First-principles data

| formula | space group | case | method | remark | result | measured |
|---|---|---|---|---|---|---|
| trigonal titanium oxide TiO<sub>2</sub> | #154 | - | MACE-MPA-0 (machine-learned potential) | - | mean atomic volume 19.7 Å3/atom | TiO2 (P42/mnm): volume = 10.40 Å³/atom (diffraction) |
| (1 1 0)-oriented monoclinic zirconium titanium oxide ZrTiO<sub>4</sub> surface | #12 | film 3.7 angstroms in thickness | DFT-LDA | doubtful: it includes the strain energy of another functional's geometry | surface energy 0.89 J/m² | - |
| orthorhombic CrSBr | #59 | 2D form, thickness of 2 layers | MS2 | - | VBM depth below vacuum 6.44 eV | - |
| trigonal TaNbSSe<sub>3</sub> | #156 | neutral S antisite on the Ta site (next to 6 Se), 36-atom host supercell, chemical potentials taken from the elemental phases | PET-MAD-S 1.6 (machine-learned potential) | doubtful: it includes the strain energy of another functional's geometry | formation enthalpy 4.52 eV | - |
| stannite Cu2MnSnS4 | I-42m | Pd substituting for Cu, 25% Pd | GGA-PBE | - | density of states N(E) averaged over approximately E<sub>F</sub> ± 0.4 eV 0.325 states/eV per atom; spin polarisation near the Fermi level 34.86 %; total spin magnetic moment of the cell 8.324 Bohr magnetons; highest spin magnetic moment among all atomic sites 3.691 Bohr magnetons | - |
| trigonal zirconium telluride ZrTe<sub>2</sub> | #164 | - | PBE+D3(BJ) | - | mean atomic volume 28.3 Å3/atom | - |
| orthorhombic hafnium tungsten titanium oxide HfW<sub>2</sub>TiO<sub>8</sub> | #65 | - | r2SCAN meta-GGA | - | lattice parameter a 6.689 angstrom; unit-cell parameter b 6.904 angstrom; unit cell dimension c 5.902 angstrom | - |
| LiPt | Pm-3m | neutral Li vacancy, 32-atom cell | GGA-PBE | - | density of states N(E) averaged over approximately E<sub>F</sub> ± 0.4 eV 0.437 states/eV per atom | - |
| tetragonal intermetallic TiPd<sub>2</sub>Zn | #123 | - | PET-OMAD-S (machine-learned potential) | - | mean atomic volume 14.6 Å3/atom | - |
| rhombohedral lithium tantalum niobium oxide Li<sub>2</sub>TaNbO<sub>6</sub> | #146 | - | GGA-PBE | - | mixing energy relative to LiNbO<sub>3</sub> and LiTaO<sub>3</sub> in the R3c structure 3.134 meV atom⁻¹ | - |
| trigonal intermetallic Cu<sub>2</sub>Al<sub>3</sub> | #164 | substitutional Hg impurity at the Al site (11-fold site), +1.6% biaxial strain in the (0001) plane, 1/27 doping | optB86b-vdW | doubtful: it includes the strain energy of another functional's geometry | substitution energy 0.36 eV | - |
| Mo<sub>4</sub>SeS<sub>3</sub>Te<sub>4</sub> | - | 2D form | GGA-PBEsol | doubtful | VBM depth below vacuum 5.81 eV | - |
| BiAsN2F2 | C2/c | sheet, 2 layers | HSE06@PBE | - | calculated lowest direct bandgap 3.285 eV | - |
| triclinic Ga<sub>3</sub>AsPSb | #1 | - | r2SCAN+D3(BJ) | doubtful: it includes the strain energy of another functional's geometry | mixing energy relative to Ga<sub>3</sub>As<sub>2</sub>Sb and Ga<sub>3</sub>P<sub>2</sub>Sb in the Imm2 structure 1.371 meV atom⁻¹ | - |
| orthorhombic osmium tin sulfide OsSnS | #31 | - | PBE0@PBE | - | calculated energy band gap 1.56 eV | - |
| GaAlSb2 | R3m | (11-20) surface, 13.0 Å film | GGA-PBEsol | - | calculated energy band gap 0.52 eV | - |